Crystal & Space group & Functional & Result & observed \\
\hline
C$_{12}$H$_{10}$N$_2$O & Pc & r2SCAN+rVV10 & energy above the hull (EAH) 187 meV atom⁻¹; cohesive energy (E$_{coh}$) 5.22 eV atom⁻¹; calculated density 1.43 g/cm³ & - \\
La$_2$Pd$_5$Zn$_2$ & P4/mmm & r2SCAN meta-GGA & average imaginary part of the interband relative permittivity (800–2500 nm) 30 & - \\
Ti$_5$Rh$_4$Cu & P4/mmm & r2SCAN meta-GGA & R(450 nm) 44 %; R(550 nm) 36 %; R(633 nm) 44 %; R(650 nm) 45 % & - \\
V$_2$WP$_3$ & Pmc2$_1$ & r2SCAN meta-GGA & ΔE$_f$ -0.7 eV atom⁻¹ & - \\
Sc$_2$NiGe$_2$ & C2/m & r2SCAN meta-GGA & logarithmic derivative of the magnetic moment with respect to volume 0.27; modulus of hydrostatic compression 114 GPa & - \\
Pd3Au2Al2 & C2/m & r2SCAN meta-GGA & electric field gradient (EFG) V$_{zz}$ at aluminum nuclei 1.75 ×10²¹ V/m²; EFG asymmetry parameter η at the Al site 0.29; magnitude of e²qQ/h at the Al site 6.19 MHz; highest ν$_{NQR}$(Al) 1.83 MHz & - \\
CrMnPd$_{14}$ & P4/mmm & r2SCAN meta-GGA & plasma energy 4.75 eV; Fermi-surface rms average of v$_F$ 3.23 ×10⁵ m/s; λ × ρ$_0$ 8.78 ×10⁻¹⁶ Ω m²; smallest principal plasma frequency 4.35 eV; max. plasma freq. 4.94 eV; resistivity scaling figure of merit ρλ for the best axis 8.26 ×10⁻¹⁶ Ω m² & - \\
AgMn$_6$(P$_3$O$_{10}$)(P$_2$O$_7$)$_2$ & P2$_1$/m & r2SCAN+U & net spin moment 0.1 μB per atom & - \\
Ti$_3$Rh$_4$Ga & Pmma & r2SCAN meta-GGA & L* 74; redness (a*) 0.00; yellowness (b*) -4; chroma in the CIE L*a*b* colour space 4 & - \\
C5H5ClN2 & P21/c & r2SCAN+rVV10 & mean atomic volume 10 Å3/atom & volume = 11.54 Å³/atom (298 K, diffraction) \\
TaNbRhAu & P4mm & r2SCAN meta-GGA & ΔE$_f$ -0.3 eV atom⁻¹ & - \\
ScMgRhAu & F-43m & r2SCAN meta-GGA & density of states at the Fermi level with spin-orbit coupling 0.60 per eV per atom & - \\
Ba$_2$Pd$_2$Ag & C2/c & r2SCAN meta-GGA & Re(ε) at 633 nm 2.0; imaginary part of the dielectric function at 633 nm 13 & - \\
Ba$_6$Au$_3$P & P2$_1$/c & r2SCAN meta-GGA & electric field gradient (EFG) V$_{zz}$ at phosphorus nuclei -1.07 ×10²¹ V/m²; EFG asymmetry parameter η at the P site 0.14 & - \\
Sc$_2$Hf$_4$Ga$_3$N$_3$ & C2/c & r2SCAN meta-GGA & plasma energy 3.32 eV; Fermi-surface rms average of v$_F$ 5.06 ×10⁵ m/s; λ × ρ$_0$ 24.5 ×10⁻¹⁶ Ω m²; smallest principal plasma frequency 1.97 eV; max. plasma freq. 3.83 eV; resistivity scaling figure of merit ρλ for the best axis 19.3 ×10⁻¹⁶ Ω m² & - \\
Ti$_2$RhPd$_2$ & Cmcm & r2SCAN meta-GGA & ΔE$_f$ -0.7 eV atom⁻¹ & - \\
MnMoO$_4$ & Cmcm & r2SCAN+U & hole eff. mass (b direction) 2.7 mₑ; effective hole mass parallel to a 3.1 mₑ; hole effective mass along c 3.4 mₑ & - \\
GaSiS$_3$ & P-31m & r2SCAN+rVV10 & mean atomic volume 20 Å3/atom & - \\
LaRhPdGe$_2$ & P4/nmm & r2SCAN meta-GGA & L* 71; redness (a*) 9; yellowness (b*) 5; chroma in the CIE L*a*b* colour space 10 & - \\
Na$_2$CuMnI$_6$ & R3 & r2SCAN+U+rVV10 & Cu 3d partial density of states at the Fermi level per eV per Cu atom 0.94; Mn 3d partial density of states at the Fermi level per eV per Mn atom 0.36; I 5p partial density of states at the Fermi level per eV per I atom 0.66 & - \\
CaCdO$_2$ & P4/mmm & r2SCAN meta-GGA & shortest Ca–O bond length 2.37 Å; shortest Cd–O bond length 2.37 Å & - \\
WPd$_3$ & Pmmn & r2SCAN meta-GGA & electronic DOS at the Fermi energy 0.62 per eV per atom & - \\
Ag2PbMgF6 & P21/c & r2SCAN meta-GGA & electric field gradient (EFG) V$_{zz}$ at silver nuclei -4.24 ×10²¹ V/m²; EFG asymmetry parameter η at the Ag site 0.74; electric field gradient (EFG) V$_{zz}$ at lead nuclei 6.05 ×10²¹ V/m²; EFG asymmetry parameter η at the Pb site 0.28; electric field gradient (EFG) V$_{zz}$ at magnesium nuclei 0.34 ×10²¹ V/m²; EFG asymmetry parameter η at the Mg site 0.81 & - \\
Pd$_8$Ga$_2$S & C2/m & r2SCAN meta-GGA & electric field gradient (EFG) V$_{zz}$ at gallium nuclei 2.60 ×10²¹ V/m²; EFG asymmetry parameter η at the Ga site 0.05; magnitude of e²qQ/h at the Ga site 10.8 MHz; highest ν$_{NQR}$(Ga) 5.38 MHz; electric field gradient (EFG) V$_{zz}$ at sulfur nuclei -1.28 ×10²¹ V/m²; EFG asymmetry parameter η at the S site 0.03 & - \\
NiPd$_5$Zn$_4$ & P4/mmm & r2SCAN meta-GGA & average net Bader charge per Ni atom 0.27 e; average net Bader charge per Pd atom -0.43 e; average net Bader charge per Zn atom 0.48 e & - \\
BaAg$_2$GeSe$_2$S$_2$ & C2 & r2SCAN+rVV10 shifted to the HSE06 gap & refractive index n (λ → ∞) 2.54; high-frequency dielectric constant 6.43; real part of the complex refractive index at 589 nm 2.75; double refraction at long wavelengths 0.219; 589 nm birefringence 0.282; direct optical absorption onset E$_{onset}$ at 1 μm⁻¹ 2.51 eV & - \\
Cs2Sc7CCl18 & R-3 & r2SCAN+rVV10 & carbon site moment -0.04 μB & - \\
CsAgB$_2$Br$_8$ & P-3 & HSE06 hybrid DFT & computed minimum direct band gap 4.82 eV; computed E$_g$ (with SOC) 4.63 eV & - \\
ZrNiAl$_2$ & Cmcm & r2SCAN meta-GGA & mean atomic volume 16 Å3/atom & - \\
Fe4O3F5 & Pc & r2SCAN+U shifted to the HSE06 gap & computed onset energy in excess of the band gap E$_g$ 0.03 eV; direct optical absorption onset E$_{onset}$ at 10 μm⁻¹ 2.22 eV; direct absorption coefficient at 589 nm 0.49 per μm; ideal PCE at 0.5 μm absorber thickness (direct transitions only) 17.4 % & - \\
WSe$_2$ & P-6m2 & HSE06 hybrid DFT & computed minimum direct band gap 2.01 eV; computed E$_g$ (with SOC) 1.46 eV; computed minimum vertical band gap in the presence of SOC 1.66 eV & WSe2 (P-6m2): optical gap = 1.66 eV (film, 1 layer, 300 K, micro-photoluminescence); WSe2 (P63/mmc): smallest direct gap = 1.62 eV (spectroscopic ellipsometry) \\
LaAlNpO$_6$ & P-31c & r2SCAN+U & spin splitting between the valence band edges 0.14 eV; CBM offset between the two spin channels 0.20 eV & - \\